Simulation summary

r²SCAN gives hexagonal Y₅AlAs₆ (P6̄m2) (remark: doubtful: so small a gap may close between the k-points) a theoretical VBM–CBM gap of 0.05 eV. r²SCAN predicts that orthorhombic Mg₂CdZn₃O₆ (Pmmm) (+1.6% equibiaxial strain in (001)) has a theoretical VBM–CBM gap of 1.42 eV. GGA-PBE predicts that rhombohedral Si₂CGe (R3m) (+1% strain along [0001], no Poisson relaxation) has a theoretical VBM–CBM gap of 0.00 eV. HSE06@PBE predicts that tetragonal lead(II) zirconate (P4mm) (+1% equibiaxial strain in (001)) has a theoretical VBM–CBM gap of 3.15 eV. HSE predicts that sulvanite-type copper tantalum sulfide (P4̄3m) has a theoretical VBM–CBM gap of 2.98 eV. In the lab, it shows a band gap of 2.83 eV (powder, optical spectroscopy). r²SCAN predicts that tetragonal mercury monobromide (I4/mmm) (+1.6% strain along [100], no Poisson relaxation) has a theoretical VBM–CBM gap of 2.26 eV. GGA-PBEsol gives GeSi2 (P-3m1) (+2.4% uniaxial strain along [1-100]) a theoretical VBM–CBM gap of 0.30 eV. RPBE gives rhombohedral Ni₂HfMnO₆ (R3) (cell parameters taken from Ni₂HfTiO₆) a theoretical VBM–CBM gap of 0.89 eV. LDA gives rhombohedral PbHgS₂ (R3m) a theoretical VBM–CBM gap of 0.70 eV. GGA-PBEsol predicts that tetragonal AuNi (P4/nmm) has a theoretical VBM–CBM gap of 0.00 eV. HSE predicts that tetragonal YSc₂N₃ (P4/mmm) has a theoretical VBM–CBM gap of 0.89 eV. r²SCAN predicts that β-silver bismuth diselenide has a theoretical VBM–CBM gap of 0.42 eV. In the lab, AgBiSe2 (P-3m1) shows a band gap of 0.6 eV (at an unstated temperature).